Ag1 Co1 (space group R-3m), (11-20) surface plane, 5.3 Å film by PBEsol => surface energy per unit area 1.47 J/m^2
Hf1 S1 Se1 (space group P3m1), Br dopant on a S site (Br_{S}), 1 in 9 by PBE (remark: doubtful) => M_tot per cell 0.000 μ_B, maximum atom-resolved spin moment 0.000 μ_B
MgCu2TiO4 (space group C2/m) by MACE-MPA-0 (machine-learned potential) => lowest zone-center optical phonon frequency (negative if imaginary) 41.70 cm⁻¹
Cd1 Hg2 Te5 Zn2 (space group Cm), (010) surface plane, 8.8 Å film by PBE (remark: doubtful: it includes the strain energy of another functional's geometry) => surface energy per unit area 0.21 J/m^2
Ba2Si3Ge (space group Imm2) by PET-OMAD-S (machine-learned potential) => E_f -0.42 eV/atom
Cu1 Mg3 O4 (space group Pm-3m), Au dopant on a Mg site (Au_{Mg}), 1 in 12 by PBEsol => density of electronic states g(E) within roughly 0.4 eV on either side of the Fermi level 0.318 states/eV per atom
Mg2 S1 Se1 (space group R3m), neutral antisite Se on the S sublattice (Se_{S}) (site 2 of 2), 32-atom cell, from the pure elements by LDA (remark: doubtful: it includes the strain energy of another functional's geometry) => formation enthalpy 0.45 eV
C2 Mo1 Si1 (space group P6_3mc) by PBE (remark: doubtful: it includes the strain energy of another functional's geometry) => E_f 0.27 eV/atom
Ag1 Al3 (space group P-1) by PBE => density of electronic states g(E) within roughly 0.4 eV on either side of the Fermi level 0.370 states/eV per atom
Hg2 S1 Se1 (space group P3m1), (11-20) surface plane, 8.5 Å film by revTPSS => ionization energy 5.57 eV
Ge1 Ni2 Si1 (space group Pmc2_1) by LDA (remark: doubtful: it includes the strain energy of another functional's geometry) => E_f -0.46 eV/atom
Cd2 S1 Se1 (space group Pmn2_1), (100) surface plane, 4.2 Å film by PET-MAD-S 1.6 (machine-learned potential) => surface energy per unit area 0.33 J/m^2
Hg1 Se4 Te1 Zn4 (space group Imm2) by PBE => E_f -0.54 eV/atom
Ga3 In1 Se2 Te2 (space group P3m1), P dopant on a Se site (P_{Se}) (next to 3 Ga), 1 in 8 by r²SCAN+D3(BJ) => unit-cell parameter a 3.990 Å, cell parameter along the c axis 16.36 Å, average of the 3 shortest interatomic distances from the doping site 2.374 Å, relative variation of the volume per atom -1.635 %
Nb1 S2 Se2 W1 (space group P-6m2), Cl dopant on a Se site (Cl_{Se}), 25% Cl by rev-vdW-DF2 => unit-cell parameter a 3.269 Å, cell parameter along the c axis 12.67 Å, average of the 3 shortest interatomic distances from the doping site 2.523 Å, relative variation of the volume per atom -1.662 %
BN (space group P-6m2), sheet, 2 layers by GLLB-SC => computed lowest direct bandgap 7.706 eV [expt.: BN (hexagonal (h-BN), P63/mmc): smallest direct gap = 6.4 eV (film, 300 K, photocurrent spectroscopy)]
Ag3 Cd1 (space group Pm-3m) by r2SCAN => volumetric mass density 10.07 g/cm3, ⟨d_NN⟩ 2.941 Å, average distance from Cd to its 12 nearest neighbors 2.941 Å, average distance from Ag to its 12 nearest neighbors 2.941 Å
Cd1 Se2 Zn1 (space group P3m1), (11-20) surface plane, 6.3 Å film by PBE => conduction band minimum below the vacuum level 3.99 eV
Cu1 Pd1 Si4 (space group R-3m) by r²SCAN+rVV10 => E_f 0.03 eV/atom
Ni1 Ru2 (space group P-3m1), (11-20) surface plane, 6.6 Å film by PBEsol => electron work function 4.58 eV
K2 La2 O12 Sn1 Zr3 (space group I4mm) by PBE => ω_max(Γ) of the simulation cell 800.8 cm⁻¹
C1 Ge1 Si2 (space group P3m1), (11-20) surface plane, 8.6 Å film by r2SCAN => electron work function 4.59 eV
Mo1 O4 W1 (space group Cmmm) by PET-MAD-S 1.6 (machine-learned potential) => cell volume per atom 11.0 Å^3/atom
Cu3BiSe2O8Cl (space group Pmmn), neutral Cu vacancy (site 1 of 2), 30-atom cell, from the pure elements by SCAN (remark: doubtful: it includes the strain energy of another functional's geometry) => formation enthalpy 3.24 eV
HfNiSi (space group F-43m), (110) surface, 8.1 Å film by PBEsol => surface energy per unit area 2.54 J/m^2
θ-tantalum nitride, Hf dopant on a Ta site (Hf_{Ta}), 1 in 18 by optB88-vdW (remark: doubtful) => density of electronic states g(E) within roughly 0.4 eV on either side of the Fermi level 0.140 states/eV per atom
Al1 Ga1 In2 O6 (space group P-6m2), neutral antisite Al on the In sublattice (Al_{In}), 30-atom cell, from the pure elements by MACE-MPA-0 (machine-learned potential) => formation enthalpy -2.82 eV
Sc2InN3 (space group P-3m1), (10-10) surface, 11.3 Å film by HSE06 => ionization energy 4.14 eV
ZnSiN2 (zinc silicon nitride) (space group R3m), (11-20) surface plane, 6.1 Å film by PBEsol => surface energy per unit area 1.27 J/m^2
Cd1 Mg2 O4 Zn1 (space group R3m), (11-20) surface plane, 6.2 Å film by HSE06 => conduction band minimum below the vacuum level 3.73 eV
Cd1 Hg3 Te4 (space group P-43m) by PBEsol => excess enthalpy over a mechanical mixture of F-43m HgTe and F-43m CdTe 3.265 meV per atom
Hf1 S4 Ti1 (space group P-3m1), Sn dopant on a Ti site (Sn_{Ti}), 1 in 4 by r²SCAN+D3(BJ) => unit-cell parameter a 3.564 Å, cell parameter along the c axis 11.54 Å, average of the 6 shortest interatomic distances from the doping site 2.551 Å, relative variation of the volume per atom 2.359 %